Computed values

compound  symmetry  system  theory  cell volume per atom [Å^3/atom]  experiment
hexagonal Na3Sb  -  -2% biaxial strain in the (0001) plane  LDA  26.3  unstrained Na3Sb (P63/mmc): volume 29.48 Å³/atom (diffraction)
Al1 Cu1  P4/mmm  -  PBE  13.5  Al1 Cu1 (C2/m): volume 14.03 Å³/atom (diffraction)
CsAu  Pm-3m  -  LDA  33.3  volume 38.60 Å³/atom (293 K, diffraction)
CrB-type NbB  -  +1% uniaxial strain along [010]  PBEsol  11.3  unstrained NbB (Cmcm): volume 11.39 Å³/atom (diffraction)
diamond cubic Sn  -  +1.2% biaxial strain in the (111) plane  PBE  37.1  unstrained Sn (Fd-3m): volume 34.19 Å³/atom (diffraction)
hcp Hf  P63/mmc  at 3 GPa  MS2  21.1  Hf (P63/mmc) at ambient pressure: volume 22.35 Å³/atom (diffraction)
D022 TaAl3  -  -  PET-OMAD-S (machine-learned potential)  15.6  volume 15.75 Å³/atom (293 K, diffraction)
YPb3S4  Pm-3m  -  PBEsol  24.6  -
TaN  P63/mmc  -  PET-OMAD-S (machine-learned potential)  10.4  volume 9.89 Å³/atom (diffraction)
CuAl3  I4/mmm  -  PBEsol  14.8  -
Ti2AlC MAX phase  -  -1.5% biaxial strain in the (0001) plane  PBEsol  13.3  -
CoTiAl3  P3m1  -  EAM (force field)  17.2  -